Computed values

## Lu2GaScO6 (P-6m2), shear strain of +1.5% between the [11-20] and [1-100] directions
PET-OMAD-S (machine-learned potential) results
total energy per atom referenced to zero strain: 0.321 meV/atom
shearing stress: 0.532 GPa

## SiO2 (Imma)
DFT (PBE) results
calculated VBM–CBM gap: 5.39 eV
measured: SiO2 (phase not stated): band gap = 9.0 eV (300 K)

## CsCl-type ZrOs
vdW-DF-cx results
volume per atom: 17.3 Å³ per atom
measured: volume = 17.37 Å³/atom (diffraction)

## InGaAl2O6 (R3), biaxially strained by -3.6% in the (0001) plane
DFT-LDA results
volume per atom: 9.0 Å³ per atom

## WNb2 (Fmmm)
DFT (PBEsol) results
DOS near E_F (about ±0.2 eV): 0.899 states/eV per atom
mean Fermi velocity ⟨v_F⟩: 5.749 10⁵ m/s

## Mg2SSe (P-4m2)
HSEsol results
calculated VBM–CBM gap: 3.72 eV

## LuYAl2O6 (P4/mmm), on the lattice of LaYAl2O6
DFT (r2SCAN) results
calculated lowest direct bandgap: 4.107 eV

## ZrSnSSe3, atomically thin sheet
hybrid DFT (HSE06) results
remark: doubtful: the step to a band edge, which was taken from another method's bands, may not hold here
calculated lowest direct bandgap: 0.799 eV

## Hf3S5Se, atomically thin sheet
hybrid DFT (HSE06) results
electron affinity (EA): 4.85 eV

## TaMo2ReS8 (Pmm2), biaxially strained by -0.5% in the (010) plane
r2SCAN+D3(BJ) results
volume per atom: 17.9 Å³ per atom

## ScPb2AsO6 (Fm-3m)
DFT (PBEsol) results
volume per atom: 12.1 Å³ per atom

## GaAlSb2 (Cm), shear strain of +4.5% between the [100] and [010] directions
RPBE results
remark: doubtful
CBM effective mass: 0.04 m0

## RuCo2NiSi8 (P2/m), biaxially strained by -3.6% in the (100) plane, cell otherwise fixed
WC results
DOS near E_F (about ±0.4 eV): 0.319 states/eV per atom

## Sn3Si (P3m1), -2.25% strain applied along the [0001] axis
DFT (PBEsol) results
DOS near E_F (about ±0.2 eV): 0.092 states/eV per atom
total energy per atom referenced to zero strain: 4.888 meV/atom
applied uniaxial stress (σ > 0 for tension): -2.271 GPa

## Mg3CdZn2Te6 (P3m1)
DFT (PBEsol) results
hole effective mass (harmonic mean over directions): 0.340 m0

## VW2NbS8 (Pmm2), uniaxially strained by +2% along [100], zero transverse strain
DFT (PBE) results
DOS near E_F (about ±0.4 eV): 0.285 states/eV per atom
spin polarization near the Fermi level: -18.17 %

## Pt2Ir2GeSi3 (Pm)
DFT (PBE) results
remark: doubtful: it includes the strain energy of another functional's geometry
formation energy per atom: -0.62 eV per atom

## CuNi4GaSe8 (F-43m), +1.5% biaxial strain in the (110) plane
DFT (PBEsol) results
remark: doubtful
average in-plane stress (tensile positive): 1.831 GPa

## TiCoNi2Al2 (P3m1), biaxially strained by +1% in the (0001) plane
MACE-MPA-0 (machine-learned potential) results
volume per atom: 12.6 Å³ per atom

## WSSe, atomically thin sheet, in-plane ε_xx = ε_yy = +2%
DFT (PBEsol) results
total energy per atom referenced to zero strain: 12.10 meV/atom
average in-plane stress σ_2D (+ tensile, − compressive): 3.126 N/m

## PdNi (P-3m1), biaxially strained by -1% in the (0001) plane
DFT (PBE) results
net magnetization: 0.48 μB/atom

## ZnSnS2 (P4mm)
rev-vdW-DF2 results
DOS near E_F (about ±0.4 eV): 0.190 states/eV per atom

## Sn3N4 (P31c)
PET-OMAD-S (machine-learned potential) results
Hill-averaged shear modulus G_H: 46.76 GPa
Young's modulus (Voigt–Reuss–Hill average): 124.9 GPa
elastic modulus C11: 186.3 GPa
elastic modulus C12: 97.76 GPa
elastic modulus C13: 92.94 GPa
elastic modulus C33: 202.0 GPa
measured: Sn3N4 (γ, spinel, Fd-3m): shear modulus = 64 GPa (nanoindentation)

## Ga2PAs (P3m1), on the lattice of In2PAs
DFT (PBE) results
mean NN distance: 2.600 angstrom
average nearest-neighbor distance at the 4-coordinate Ga site: 2.629 angstrom